First-principles data

## Zn$_3$S$_2$Se in P3m1, #156
PBE results
theoretical E$_g$^dir: 1.615 eV

## Na$_6$AsPSe$_8$ in P$\bar{4}$, #81, biaxially strained by +0.75% in the (001) plane
HSE06@PBE results
theoretical E$_g$^dir: 1.523 eV

## BN in P$\bar{6}$m2, #187, [11$\bar{2}$0] axis strained uniaxially by +3%
HSE06@PBE results
theoretical E$_g$^dir: 5.669 eV
experimental value: BN (hexagonal (h-BN), P63/mmc): smallest direct gap = 6.4 eV (film, 300 K, photocurrent spectroscopy)

## Sn2OF2 in C2/m
HSE06@PBE results
theoretical E$_g$^dir: 3.203 eV

## PbFI, 2D form
PBE results
theoretical E$_g$^dir: 2.709 eV

## ZnSiSe$_3$ in Cm, #8, 1.5 GPa
r²SCAN+rVV10 results
theoretical E$_g$^dir: 0.760 eV

## GaSc$_2$BN$_4$ in Pm, #6, fixed GaAl$_2$BN$_4$ cell
PBE results
theoretical E$_g$^dir: 2.674 eV

## CuAu-ordered Ga2PAs in P-4m2
GW (G0W0 from LDA) results
theoretical E$_g$^dir: 1.605 eV
experimental value: GaP0.5As0.5 (alloy, F-43m): smallest direct gap = 2.04 eV (polycrystal, 1e+17 carriers per cm³, 300 K, electroreflectance)

## Cd4ZnTe5 in Cm, -1.5% biaxial strain in the (001) plane
HSE06@PBE results
theoretical E$_g$^dir: 1.575 eV
experimental value: Cd0.8Zn0.2Te (alloy, F-43m): optical gap = 1.57 eV (300 K, transmission cut-on energy, optical transmission)

## In$_2$Ga$_6$Te$_3$Se$_5$ in P3m1, #156, 1 GPa
HSE06@PBE results
theoretical E$_g$^dir: 1.035 eV

## lead oxide (PbO), 2D form, +0.75% equibiaxial in-plane strain
LDA (VWN) results
theoretical E$_g$^dir: 2.332 eV

## Cs$_2$SiSe$_3$ in C2/m, #12
HSE06 results
theoretical E$_g$^dir: 3.251 eV

## SiO$_2$ in Cc, #9, 6 GPa
PBE+D3(BJ) results
theoretical E$_g$^dir: 6.033 eV
experimental value: SiO2 (P42/mnm) at ambient pressure: optical gap = 8.75 eV (single crystal, 290 K, optical absorption threshold)

## TiSn$_3$S$_4$Se$_4$ in C2/m, #12
r²SCAN+rVV10 results
theoretical E$_g$^dir: 0.482 eV

## brookite TiO2 in Pbca, +3.6% shear strain between [010] and [001]
HSE06 results
theoretical E$_g$^dir: 3.845 eV
experimental value: unstrained TiO2 (brookite, Pbca): band gap = 3.0 eV

## yttrium scandium indium nitride (Y$_2$Sc$_2$InN$_5$) in I4/mmm, #139, biaxially strained by +1% in the (001) plane
WC results
theoretical E$_g$^dir: 0.308 eV